Q: What does HSE give for tetragonal InAl2BN4 (P-42m, No. 111) (+3.6% [001] uniaxial strain)?
A: The calculated smallest valence-to-conduction band gap at the same k-point is 3.411 eV.

Task: estimate the HSE result for rhombohedral Mg2CdHg4Se7 (R3m, No. 160).
Answer: calculated smallest valence-to-conduction band gap at the same k-point 0.579 eV

Task: estimate the DD-r2SCANH result for ScAs3Te6 (R3m).
Answer: calculated smallest valence-to-conduction band gap at the same k-point 0.753 eV

Q: What does DD-r2SCANH give for Rh2O3(II)-type Al2O3?
A: The calculated smallest valence-to-conduction band gap at the same k-point is 9.460 eV.
Experimentally, Al2O3 (α, R-3c) has a band gap of 8.8 eV (direct).

Q: What does PBE0 give for HgCd5S3Se3 (P3m1)?
A: The calculated smallest valence-to-conduction band gap at the same k-point is 1.889 eV.

Task: estimate the DD-RSH-CAM+SOC result for rhombohedral Li2AgBiCl6 (R3, No. 146).
Answer: calculated smallest valence-to-conduction band gap at the same k-point 4.833 eV

Q: What does HSE give for cubic HfNH (F-43m, No. 216)?
A: The calculated smallest valence-to-conduction band gap at the same k-point is 3.307 eV.

Task: estimate the HSE result for rhombohedral MgHfF6 (R-3, No. 148).
Answer: calculated smallest valence-to-conduction band gap at the same k-point 9.707 eV, isotropic shear modulus μ (Hill approximation) 38.62 GPa, Young's modulus (Voigt–Reuss–Hill average) 98.35 GPa, C11 120.6 GPa, C12 35.70 GPa and C13 58.46 GPa

Task: estimate the r²SCAN result for tetragonal LaVO4 (I41/amd) (at 1.5 GPa).
Answer: calculated smallest valence-to-conduction band gap at the same k-point 3.488 eV

Q: What does TASK give for tetragonal ordered Sc0.5In0.5N (I4_1/amd, No. 141) (at 5 gigapascals)?
A: The calculated smallest valence-to-conduction band gap at the same k-point is 2.800 eV.

Task: estimate the rVV10 result for tetragonal PH4Br (P4/nmm, No. 129) ([100], [001] shear strain component = +1.5%).
Answer: calculated smallest valence-to-conduction band gap at the same k-point 4.078 eV

Q: What does HISS give for tetragonal AgCuIn2Se4 (I-4, No. 82) ([001], [100] shear strain component = +1.5%)?
A: The calculated smallest valence-to-conduction band gap at the same k-point is 1.334 eV, the strain energy Es is 0.530 meV atom⁻¹ and the tangential stress is 0.436 GPa.
When AgCuIn2Se4 (alloy, I-42d) is measured, the band gap is 1.14 eV (film, optical absorption).

Q: What does r2SCAN0 give for Cu2HgSnTe4 (I-42m) (+2.25% biaxial strain in the (001) plane)?
A: The calculated smallest valence-to-conduction band gap at the same k-point is 1.133 eV, the strain energy Es is 6.137 meV atom⁻¹ and the mean in-plane stress (negative in compression) is 1.372 GPa.

Q: What does HSE give for NaYIn2Br6 (R3) (+3.6% shear strain between [0001] and [11-20])?
A: The calculated smallest valence-to-conduction band gap at the same k-point is 4.337 eV, the strain energy Es is 0.841 meV atom⁻¹ and the tangential stress is 0.206 GPa.

Q: What does r²SCAN give for rhombohedral Ca3Zn3BiAs2H3 (R3, No. 146)?
A: The calculated smallest valence-to-conduction band gap at the same k-point is 1.698 eV.

Task: estimate the PBE0 result for orthorhombic B2NP (Pmn2_1, No. 31) (at 12 gigapascals).
Answer: calculated smallest valence-to-conduction band gap at the same k-point 2.315 eV

Q: What does PBEsol0 give for tetragonal SrC2 (I4/mmm, No. 139) ((110) biaxial strain, ε = +2.4%)?
A: The calculated smallest valence-to-conduction band gap at the same k-point is 4.411 eV.

Q: What does r2SCAN+SOC give for rhombohedral FrKF2 (R-3m, No. 166)?
A: The calculated smallest valence-to-conduction band gap at the same k-point is 5.856 eV.

Q: What does rev-vdW-DF2 give for hexagonal AsTeCl (P6_3mc, No. 186) (constrained to the AsSeCl lattice)?
A: The calculated smallest valence-to-conduction band gap at the same k-point is 1.262 eV.

Task: estimate the HSE result for Na2In2TeSe3 (C2) (on the lattice of Ag2In2TeSe3).
Answer: calculated smallest valence-to-conduction band gap at the same k-point 2.502 eV

Q: What does HSE give for orthorhombic Al3AsSb2 (Imm2, No. 44) (at 4.5 gigapascals)?
A: The calculated smallest valence-to-conduction band gap at the same k-point is 1.647 eV.

Q: What does HSE give for cubic Au3NbTe4 (P-43m, No. 215)?
A: The calculated smallest valence-to-conduction band gap at the same k-point is 1.705 eV.

Task: estimate the optB88-vdW+U result for monoclinic CdHgZn2S4 (Cm, No. 8) (at 4 gigapascals).
Answer: calculated smallest valence-to-conduction band gap at the same k-point 1.169 eV

Task: estimate the r²SCAN result for tetragonal CsBaP (P4/nmm, No. 129).
Answer: calculated smallest valence-to-conduction band gap at the same k-point 1.228 eV

Task: estimate the HISS+SOC result for Al4NP2As (Pmm2).
Answer: calculated smallest valence-to-conduction band gap at the same k-point 1.870 eV

Q: What does HSE give for InAlAsSb (Pmm2)?
A: The calculated smallest valence-to-conduction band gap at the same k-point is 0.758 eV.

Task: estimate the HSE result for tetragonal AlAsO4 (I-4, No. 82) ((001) biaxial strain, ε = +1%).
Answer: calculated smallest valence-to-conduction band gap at the same k-point 6.484 eV, strain energy Es 0.150 meV atom⁻¹ and mean in-plane stress (negative in compression) 0.339 GPa

Task: estimate the HSE result for tetragonal BeInAlSe4 (I-4, No. 82).
Answer: calculated smallest valence-to-conduction band gap at the same k-point 2.631 eV

Task: estimate the HSE result for tetragonal ordered Rb2Se0.5Te0.5 (P4/mmm, No. 123) (constrained to the K4SeTe lattice).
Answer: calculated smallest valence-to-conduction band gap at the same k-point 2.883 eV

Q: What does PBE0 give for trigonal Li2BaSrP2 (P-3m1, No. 164)?
A: The calculated smallest valence-to-conduction band gap at the same k-point is 2.512 eV.

Task: estimate the r2SCAN+rVV10 result for tetragonal Sr2ScSbO6 (I4/m, No. 87).
Answer: calculated smallest valence-to-conduction band gap at the same k-point 4.557 eV

Task: estimate the HSE result for hexagonal LuAgO2 (P6_3/mmc, No. 194).
Answer: calculated smallest valence-to-conduction band gap at the same k-point 3.985 eV